Co5Ni6Al (Immm) by DFT (PBEsol) -> formation energy -0.11 eV per atom
Mo3Cr3Ge2 (R32) by DFT (r2SCAN) -> formation energy 0.01 eV per atom
tetragonal HfZrIr2Co2Pb2 (P-4m2) by DFT (PBEsol) -> formation energy -0.16 eV per atom
InAlBP3 (Imm2) by RPA@r2SCAN -> formation energy -0.25 eV per atom
orthorhombic Ru6Cd5P (Immm) by PET-OMat-S (machine-learned potential) -> formation energy 0.26 eV per atom
hexagonal LiCoO2 (P63/mmc) by DFT (r2SCAN) -> formation energy -1.75 eV per atom; vs expt.: LiCoO2 (R-3m): formation enthalpy -679.6 kJ/mol (powder, 300 K)
tetragonal Ti4AuIn3 (P4/mmm) by DFT (PBEsol) -> formation energy -0.27 eV per atom
CsKBi3 (Fmmm) by DFT (r2SCAN) -> formation energy -0.39 eV per atom
monoclinic Se2Cl (C2/m) by r2SCAN+D3(BJ) -> formation energy -0.17 eV per atom
GaB2Sb3 (Imm2) by optB88-vdW (remark: doubtful: it includes the strain energy of another functional's geometry) -> formation energy 0.29 eV per atom
tetragonal LaAu4Al3 (P4/mmm) by DFT (r2SCAN) -> formation energy -0.59 eV per atom
rhombohedral Ba2BiTaO6 by DFT (r2SCAN) -> formation energy -2.81 eV per atom
tetragonal Ti2MnPt2CuAl2 (P-4m2) by rev-vdW-DF2 -> formation energy -0.72 eV per atom
tetragonal CuAgCrO4 (I-4) by DFT (PBEsol) -> formation energy -1.16 eV per atom
hexagonal LaZnPb (P63mc) by hybrid DFT (HSE06) (remark: doubtful: it includes the strain energy of another functional's geometry) -> formation energy -0.56 eV per atom
Au4AgSn (Cmmm) by PET-MAD-S 1.6 (machine-learned potential) -> formation energy -0.01 eV per atom
K2GeI4 (I4/mmm) by DFT (PBEsol) -> formation energy -1.12 eV per atom
tetragonal AgCu3Al3 (I4mm) by MS-PBEl (remark: doubtful: it includes the strain energy of another functional's geometry) -> formation energy -0.16 eV per atom
monoclinic Cd4HfSiO8 (P2/m) by hybrid DFT (HSE06) -> formation energy -1.93 eV per atom
orthorhombic YSi2 (Cmcm) by SCAN (remark: doubtful: it includes the strain energy of another functional's geometry) -> formation energy -0.50 eV per atom
monoclinic In3Al2Sb3P2 (C2/m) by DFT (r2SCAN) (remark: doubtful: it includes the strain energy of another functional's geometry) -> formation energy -0.07 eV per atom
ReNb2WSe8 (Pmm2) by rVV10 -> formation energy -0.61 eV per atom
Ag3TeSe4 (C2/m) by DFT (r2SCAN) -> formation energy -0.05 eV per atom
hexagonal Sc2CuAgO4 (P-6m2) by DFT (r2SCAN) -> formation energy -2.58 eV per atom
rhombohedral Al6N5P (R3) by RPA@r2SCAN -> formation energy -1.30 eV per atom
monoclinic ZrTiVSe6 (Cm) by r2SCAN+D3(BJ) -> formation energy -1.19 eV per atom
rhombohedral Mg3CrO6 (R3) by RPA@r2SCAN -> formation energy -2.38 eV per atom
Ba2IrHgN (P4/mmm) by DFT (r2SCAN) -> formation energy -0.66 eV per atom
rhombohedral LiIrGe2O6 (R3) by MS2 (remark: doubtful: it includes the strain energy of another functional's geometry) -> formation energy -1.50 eV per atom
orthorhombic SnSi7C2 (Imm2) by PET-OMat-S (machine-learned potential) -> formation energy 0.26 eV per atom
Ca2FeBiO6 (C2/m) by hybrid DFT (HSE06) (remark: not the ground state; doubtful: it includes the strain energy of another functional's geometry) -> formation energy -1.98 eV per atom
Na2Li2RhO4 (C2/m) by DFT (PBEsol) -> formation energy -1.48 eV per atom